Simulation summary

Q: What does r2SCAN+SOC give for orthorhombic cadmium mercury tin sulfide Cd2HgSnS4 [Pmm2]?
A: The cell volume per atom is 27.4 A^3/atom.

Q: What does GLLB-SC give for trigonal indium gallium nitride In2GaN3 [P-3m1] (under 20 GPa)?
A: The calculated minimum direct energy gap is 2.084 eV.

Task: estimate the PBEsol result for SnO2 [Pbca] (+0.5% biaxial strain in the (001) plane).
Answer: lowest zone-center optical phonon frequency (negative if imaginary) 88.37 cm-1

Task: estimate the LDA result for hexagonal zinc telluride ZnTe [P6422] (under uniaxial strain of +2.25% in the [0001] direction, other dimensions fixed).
Answer: strain energy 3.910 meV atom⁻¹ and applied uniaxial stress (σ > 0 for tension) 2.231 GPa

Q: What does r2SCAN give for CuZn3Te4 [P-43m] (-1% biaxial strain in the (110) plane)?
A: The cell volume per atom is 27.2 A^3/atom.

Task: estimate the PET-OMat-S+D3(BJ) (machine-learned potential) result for BiSb3S2Te4 [R3m].
Answer: ΔE_f -0.20 eV/atom

Q: What does SCAN+rVV10 give for tetragonal europium nickel germanide EuNiGe3 [I4mm]?
A: The ΔE_f is -0.64 eV/atom.

Q: What does r2SCANh+SOC give for GaPO4 [F-43m]?
A: The calculated minimum direct energy gap is 6.196 eV.
Experiment gives GaPO4 (P3121) a band gap of 7.1 eV.

Q: What does PBEsol give for tetragonal Hf8Pd intermetallic [I4/mmm] (remark: without LO-TO splitting)?
A: The highest optical phonon frequency at Γ is 147 cm-1.

Task: estimate the PBEsol result for trigonal lead mercury sulfide PbHgS2 [P3m1].
Answer: electron effective mass 0.16 m_0

Q: What does PET-OMat-S (machine-learned potential) give for tetragonal ZrIn2Zn intermetallic [I4/mmm] (remark: without LO-TO splitting)?
A: The highest optical phonon frequency at Γ is 174 cm-1.

Q: What does PBEsol give for tetragonal rubidium scandium oxide RbScO2 [P4/nmm]?
A: The C13 is 42.83 GPa, the C33 is 73.47 GPa, the C44 is 22.03 GPa, the isotropic Poisson ratio (VRH) is 0.307, the polycrystalline longitudinal sound velocity is 5.104 km/s and the aggregate shear-wave velocity V_S is 2.694 km/s.